Calculated properties

We ran DFT-PBEsol on NiV₂O₆ (nickel metavanadate) [P-1] (-2% uniaxial strain along [001]) and found that its highest spin moment of any atom is 1.373 Bohr magnetons, its E_strain is 1.991 meV atom⁻¹ and its applied uniaxial stress (σ > 0 for tension) is -3.046 GPa.
When K₄Ni₃ZnF₁₂ (potassium nickel zinc fluoride) [Im-3m] is calculated with DFT-r2SCAN, the highest spin moment of any atom is 1.760 Bohr magnetons.
When Cs₄NiO₃ (cesium nickel oxide) [P-1] is calculated with DFT-r2SCAN, the highest spin moment of any atom is 1.430 Bohr magnetons.
We ran rVV10+U on MnCdAsCl [P-6m2] and found that its highest spin moment of any atom is 4.608 Bohr magnetons.
When ScMn₂F₈ (scandium manganese fluoride) [I-42m] is calculated with DFT-r2SCAN, the highest spin moment of any atom is 4.240 Bohr magnetons.
We ran PBEsol+D3 on CuSeO4 [Cmcm] and found that its highest spin moment of any atom is 0.633 Bohr magnetons. Experimentally, CuSeO4 (Pnma) has an ordered moment of 0.9 μB (for Cu, give or take 0.1, at 7.2 K, by neutron diffraction, on a powder).
We ran PBE+U on LiVTe3O12 [P2] and found that its highest spin moment of any atom is 0.000 Bohr magnetons.
We ran DFT (LDA) on corundum vanadium sesquioxide [R-3c] (+0.75% biaxial strain in the (0001) plane) and found that its highest spin moment of any atom is 0.898 Bohr magnetons. In experiments on unstrained V2O3 (R-3c), the ordered moment is 1.2 μB (for V).
We ran DFT-PBE on rutile-type iron(II) fluoride (+2% biaxial strain in the (001) plane) (remark: doubtful: it relaxed to a cell whose proportions differ from the given one's by over 8%) and found that its highest spin moment of any atom is 3.512 Bohr magnetons, its E_strain is 3.377 meV atom⁻¹ and its mean biaxial stress (tension positive) is 2.139 GPa. When unstrained FeF2 (rutile, P42/mnm) is measured, the ordered moment is 4.05 μB (powder, for Fe, neutron diffraction).
When a two-dimensional structure of MnPbCl₂I₂ is calculated with HSE03, the highest spin moment of any atom is 4.550 Bohr magnetons.
We ran DFT-PBEsol on TlMnF3 [Pm-3m] and found that its highest spin moment of any atom is 4.477 Bohr magnetons. As measured, TlMnF3 (Pm-3m) has an ordered moment of 4.9 μB (for Mn, neutron powder diffraction).
We ran DFT-PBE on HfCo4Al8 [I4/mmm] and found that its highest spin moment of any atom is 0.000 Bohr magnetons.